According to r²SCAN, Sc3Mn2IrGe3 (Amm2, no. 38) has a net magnetization of 0.8 μ_B/atom.
According to r²SCAN, the Tl2ReCl2Br4(110) surface (C2/m, no. 12) (slab thickness = 5.7 Å) (remark: not the ground state) has a net magnetization of 0.3 μ_B/atom.
At the r²SCAN+rVV10 level, LaCrAs2 (R-3m, no. 166) shows a net magnetization of 0.7 μ_B/atom.
At the PBEsol level, HfZrVS6 (P312, no. 149) shows a net magnetization of 0.1 μ_B/atom.
At the N12 level, the Fe8Al2Si(001) surface (C2/m, no. 12) (slab thickness = 10.6 Å) shows a net magnetization of 1.3 μ_B/atom.
At the r²SCAN level, the clinopyroxene CaFeGe2O6(001) surface (slab thickness = 7.8 Å) shows a net magnetization of 0.4 μ_B/atom.
At the PBEsol level, the Mn3Co(110) surface (Fm-3m, no. 225) (slab thickness = 4.0 Å) (remark: doubtful) shows a net magnetization of 1.0 μ_B/atom.
At the r²SCAN level, the CoOsF6(11-20) surface (R-3, no. 148) (slab thickness = 13.0 Å) shows a net magnetization of 0.7 μ_B/atom.
According to r²SCAN, a sheet of Sn2NiF6 (P-3) (1 layer) has a net magnetization of 0.2 μ_B/atom.
At the HSE06 level, BaAg2VS4 (I222, no. 23) shows a net magnetization of 0.1 μ_B/atom.
According to HSE06, the ε-FeSi(001) surface (slab thickness = 6.6 Å) has a net magnetization of 0.9 μ_B/atom.
According to HSE06, the ZrCoPt2(100) surface (I4/mmm, no. 139) (slab thickness = 3.9 Å) has a net magnetization of 0.3 μ_B/atom.
According to HISS, Mn3B2 (P4/mbm, no. 127) has a net magnetization of 1.8 μ_B/atom.
According to vdW-DF-cx, a thin (10-11)-oriented layer of BaFe2H6 (≈9-Å-thick layer with the outermost H substituted by Cl, indices in the ordered crystal's lattice basis) (remark: doubtful: the cells may differ in a second way, such as a distortion that only some of them made, so their differences needn't come from the stated change) has a net magnetization of 0.5 μ_B/atom.
According to PBEsol, Ta4Ti3VFe4 (P2/m, no. 10) has a net magnetization of 0.1 μ_B/atom.
According to HSE06, the Rb2RhCo2S4(110) surface (Fmmm, no. 69) (slab thickness = 7.4 Å) has a net magnetization of 0.5 μ_B/atom.
At the MS2 level, NiCl2 (P6_3mc, no. 186) shows a net magnetization of 0.7 μ_B/atom.
At the r²SCAN level, PtPd3Ni4 (I4/mmm) shows a net magnetization of 0.6 μ_B/atom.
According to r²SCAN+D3(BJ), a sheet of HoSI (Pmmn) (1 layer) has a net magnetization of 1.3 μ_B/atom.
According to PBEsol, VWO5 (P1, no. 1) has a net magnetization of 0.1 μ_B/atom.
According to r²SCAN, MoFePtNi (I-4m2, no. 119) (remark: doubtful) has a net magnetization of 0.6 μ_B/atom.
At the LDA level, ZrVS2Se2 (P2/m, no. 10) shows a net magnetization of 0.2 μ_B/atom.
According to r²SCAN, VAu3 (P6_3/mmc, no. 194) (remark: not the ground state) has a net magnetization of 0.7 μ_B/atom.
According to PBEsol, FeIrCo4 (Pmmm, no. 47) (remark: not the ground state) has a net magnetization of 1.3 μ_B/atom.
At the r²SCAN level, the Hf3Mn2Pd(110) surface (P4/mmm, no. 123) (slab thickness = 4.5 Å) shows a net magnetization of 0.7 μ_B/atom.
According to PBEsol, the Co2PtNi3Al6(100) surface (P2/m, no. 10) (slab thickness = 12.2 Å) has a net magnetization of 0.0 μ_B/atom.
At the HSE06 level, the (100) surface of VNbO4 (Cmm2) (13.1 Å film) shows a net magnetization of 0.3 μ_B/atom.
At the MS0 level, Fe8Co (I4/mmm) shows a net magnetization of 2.2 μ_B/atom.
At the SOGGA level, VO2 (I4/m) shows a net magnetization of 0.3 μ_B/atom.
At the rVV10 level, a two-dimensional (2D) nanosheet of CuS2C2O6F6 (P-1, no. 2) (1 monolayer) shows a net magnetization of 0.1 μ_B/atom.
At the r²SCAN level, Fe3Sn (P63/mmc) shows a net magnetization of 1.9 μ_B/atom. In experiments on it, the net moment is 1.7 μB/atom (at 2 K, by SQUID magnetometry, on a single crystal).
At the r²SCAN level, Cu4Rh2Ti5Al (I4mm) shows a net magnetization of 0.3 μ_B/atom.